crystal  symmetry  case  method  remark  result  measured
monoclinic ordered Mg2BiBr0.5Cl0.5  P2/m  -  PBE  doubtful: the cells may differ in a second way, such as a distortion that only some of them made, so their differences needn't come from the stated change  B_0 32 GPa  -
cubic AuZn  Fd-3m  lattice parameters set to LiZn values  PBEsol  -  density of states within about 0.2 eV of the Fermi energy 0.219 states/eV per atom; mean Fermi speed 14.90 10⁵ m/s  -
tetragonal NaEuCd2  P4/mmm  -  LAK  -  density of states at the Fermi level 0.599 states/eV per atom; degree of spin polarisation around E_F 8.63 %; largest local spin magnetic moment μ_spin 6.557 μ_B  -
orthorhombic ordered AlP0.5As0.25Sb0.25  Pmm2  pressure: 4 GPa  PBEsol  -  lattice constant a 3.961 Å; lattice constant b 7.932 Å; c-axis length 5.585 Å; mass density 3.468 g cm⁻³; nearest-neighbor distance averaged over all atoms 2.395 Å; d_min(Sb–first shell) 2.561 Å  -
orthorhombic LaBiTe3  Cmcm  -  MACE-MPA-0 (machine-learned potential)  -  minimum optical phonon frequency ω_min at the Γ point (imaginary modes negative) -40.88 cm⁻¹  -
orthorhombic ScTaNb2Mn2  Imm2  pressure: 5 GPa  PBE  -  density of states within about 0.2 eV of the Fermi energy 0.705 states/eV per atom  -
monoclinic ordered Hf0.25Ti0.75O2  Cm  -  GFN1-xTB (tight binding)  -  calculated energy gap 1.94 eV  -
trigonal S  P3121  -  PBEsol  -  B_0 12 GPa  S (Fddd): bulk modulus 7.61 GPa (298 K)
trigonal Ga5AlPAs5  P3m1  +0.5% [1-100] uniaxial strain  PBE  -  m_e* 0.05 m₀  -
trigonal YbMn2Sb2  P-3m1  -3% equibiaxial strain in (0001), other strain components zero  PBEsol  4f moments left out  net magnetic moment μ 0.00 μB/atom  -
SrPbCl4  R-3m  -  PBE  -  volume 29.2 A^3/atom  -
orthorhombic Ag4CuNiIn2  Pmm2  -  vdW-DF-C09  -  heat of formation 0.04 eV/atom  -
trigonal ordered In0.75Ga0.25Se0.75S0.25  P3m1  -1.5% equibiaxial strain in (0001)  LDA  -  ΔE vs. the undeformed cell 3.551 meV/atom; avg. in-plane stress (+ = tension) -1.473 GPa  -
orthorhombic Ni8Zn5B4  Cmmm  -  PBE  -  volume 10.4 A^3/atom  -
NiAs-type NiBi  P63/mmc  -  r2SCAN  -  volume 19.2 A^3/atom  -
monoclinic ordered Sn0.25Ge0.375Si0.375  Cm  -  PBEsol  -  d_min(Sn–first shell) 2.569 Å; distance from Sn to its farthest first-shell neighbor 2.792 Å  -
orthorhombic SrGa2Al2  Imm2  -  MACE-MPA-0 (machine-learned potential)  -  heat of formation -0.34 eV/atom  -
monoclinic ordered Hf0.5Ti0.5N  Cm  -  SevenNet-0 (machine-learned potential)  -  Voigt–Reuss–Hill shear modulus 110.5 GPa; Young's modulus E in the Hill approximation 293.8 GPa; Γ-point frequency of the computational cell's topmost phonon branch 573.0 cm⁻¹; ΔE relative to the C2/m configuration 3.085 meV/atom; ν (Hill average) 0.329; v_L (polycrystal) 6.641 km s⁻¹  -
cubic CSiO4  F-43m  -  PBEsol  -  mass density 2.136 g cm⁻³; nearest-neighbor distance averaged over all atoms 1.406 Å; lattice constant a 6.866 Å; C-site bond length averaged over the 4 nearest neighbours 1.366 Å  -
rhombohedral ordered Mg0.5Zn0.5SnO3  R3  -  r2SCAN+D3(BJ)  -  m_e* 0.27 m₀  -
Ba2Sc4ZrNbO12  Pm  -  PBEsol  -  Nb-site bond length averaged over the 8 nearest neighbours 2.214 Å  -
tetragonal ScTaO4  P-4m2  -  PBE  -  calculated energy gap 2.57 eV  -
Na3Fe2ZnF9  P4/mmm  -  PBE+U  -  heat of formation -2.69 eV/atom  -
Ba2Zr2N3F3  P4mm  -1% biaxial strain in the (001) plane  PBE  -  ΔE vs. the undeformed cell 2.228 meV/atom; avg. in-plane stress (+ = tension) -1.968 GPa  -
orthorhombic BC2N  P2221  -  HSE06@PBE  -  calculated direct band gap 3.357 eV  -
trigonal ordered Ga0.5Al0.5N  P3m1  -1.5% equibiaxial strain in (0001)  PBEsol  -  volume 10.7 A^3/atom  -
cubic BaTiO3  Pm-3m  +1.5% biaxial strain in the (110) plane  PET-OMat-S (machine-learned potential)  -  ΔE vs. the undeformed cell 6.124 meV/atom; avg. in-plane stress (+ = tension) 4.851 GPa  -
rhombohedral GeSi13  R3  -  PET-OMAD-S (machine-learned potential)  without LO-TO splitting  highest Γ-point phonon frequency 501 cm⁻¹  -
Cu2InAl3  Fmm2  +2.25% shear strain between [001] and [010]  PET-OMat-S (machine-learned potential)  -  ΔE vs. the undeformed cell 0.513 meV/atom; shear stress 0.481 GPa  -
sudburyite (PdSb)  P63/mmc  -  PET-OMat-S (machine-learned potential)  -  volume 21.1 A^3/atom  volume 20.10 Å³/atom (diffraction)
rhombohedral LaAlO3  -  pressure: 3 GPa  LDA  -  calculated direct band gap 3.880 eV  LaAlO3 (R-3c) at ambient pressure: band gap 5.6 eV (single crystal, optical measurement)
rhombohedral SnC3Si  R3m  -  PBE  -  harmonic average of the effective mass of holes over crystal directions 0.362 m₀  -